First-principles data

PbLiTeF (P4/nmm, no. 129) / HSE06 / computed band gap: 1.77 eV
La4Ni8AgAuSb6 (I-42m) / WC (remark: doubtful: it includes the strain energy of another functional's geometry) / formation energy: -0.57 eV per atom
Hg2SiSe4 (I-42m, no. 121) / PBEsol / volume: 27.3 Å³ per atom
Fe3CrTa4 (I4/mmm, no. 139), I4/mmm ordering, 50% unlike pairs / PBEsol / net magnetic moment: 0.20 μB per atom
LiH3N3C3Se3Cl (R3m, no. 160), at 8 GPa / HSE06+D3 / volume: 14.2 Å³ per atom
SnTiBa2O6 (P4/mmm, no. 123), P4/mmm ordering, 67% unlike pairs / revTPSS (remark: doubtful: it includes the strain energy of another functional's geometry) / energy relative to the Fm-3m order: 7.112 meV/atom
ZnRh4Sc3 (R-3m, no. 166) / PET-OMat-S (machine-learned potential) / bulk modulus: 140 GPa
Mn3Na2Cl8 (R-3m, no. 166), 120-degree spin ordering / optB86b-vdW+U / net magnetic moment: 0.00 μB per atom
Cu2MnSiS3Se (Cm) / PBEsol / bulk modulus: 83 GPa
WV2O8 (Cmm2, no. 35), (001) biaxial strain, ε∥ = +1%, ε⊥ = 0 / r2SCAN / mean distance to the nearest neighbour: 1.751 Å / shortest distance from V to its first shell of neighbours: 1.603 Å / longest distance from V to its first shell of neighbours: 2.008 Å
ZnPo (P63mc) / PET-MAD-S 1.6 (machine-learned potential) / volume: 31.7 Å³ per atom [measured: ZnPo (F-43m): volume 31.39 Å³/atom (diffraction)]
W3TaC2N2 (Cm, no. 8), ε_[001] = +1.6%, uniaxial / r2SCAN / density of states within about 0.2 eV of the Fermi level: 0.219 states/eV per atom / energy relative to the unstrained cell: 5.062 meV/atom / uniaxial stress, positive in tension: 9.609 GPa
Sc3LaO6 (Imm2, no. 44) / PBEsol / formation energy: -3.55 eV per atom
SnTi2 (P63/mmc, no. 194), (10-10) in-plane biaxial strain of +2.4% / r2SCAN / lattice constant c: 5.756 Å / density: 6.335 g/cm³ / mean distance to the nearest neighbour: 2.777 Å / shortest distance from Sn to its first shell of neighbours: 2.727 Å / longest distance from Sn to its first shell of neighbours: 3.123 Å / strain normal to the (10-10) plane: -1.545 % [measured: unstrained SnTi2 (Ni2In type, P63/mmc): a = 4.653, c = 5.7 Å]
B20 cobalt monogermanide (P213, no. 198), (111) in-plane biaxial strain of +1.5% / PBEsol / energy relative to the unstrained cell: 5.355 meV/atom / mean in-plane stress, positive in tension: 4.862 GPa
Cu7Ni5 (P3m1, no. 156), (0001) biaxial strain, ε∥ = +2.4%, ε⊥ = 0 / vdW-DF2 / net magnetic moment: 0.14 μB per atom
hexagonal Sb2Te (P-3m1, no. 164), ε_[11-20] = +1.5%, uniaxial / r2SCAN+D3(BJ) / volume: 31.8 Å³ per atom
B4BiAsSb2 (Amm2, no. 38), (001) in-plane biaxial strain of +0.8% / GW (G₀W₀@HSE06) / onset of strong absorption (10 per μm): 3.074 eV / reflectance at 589 nm: 31.54 % / refractive index at 589 nm: 3.561 / extinction coefficient at 589 nm: 0.061 / refractive index at 193 nm: 2.196 / extinction coefficient at 193 nm: 3.183
Pt2Ni3Co5 (Amm2, no. 38) / r2SCAN / net magnetic moment: 1.24 μB per atom
Cs2RhF6 (P-3m1) / r2SCAN / bulk modulus: 25 GPa
In4AlAs5 (Cm), -1.5% biaxial strain in the (100) plane / HSE06 / lattice constant a: 14.11 Å / lattice constant b: 4.189 Å / lattice constant c: 10.26 Å / density: 5.362 g/cm³ / mean distance to the nearest neighbour: 2.549 Å / shortest distance from In to its first shell of neighbours: 2.608 Å
Al7Co2Mn2 (C2/m, no. 12), (001) in-plane biaxial strain of +2% / PBEsol (remark: doubtful: this method may have relaxed the cell to another structure than the given one) / net magnetic moment: 0.05 μB per atom
ordered Cs0.5Li0.5Te0.5Se0.5 (P3m1, no. 156) / MS1 / formation energy: -0.84 eV per atom
Hf4PbC2Se (P-6m2) / HSE06 / density of states within about 0.2 eV of the Fermi level: 0.268 states/eV per atom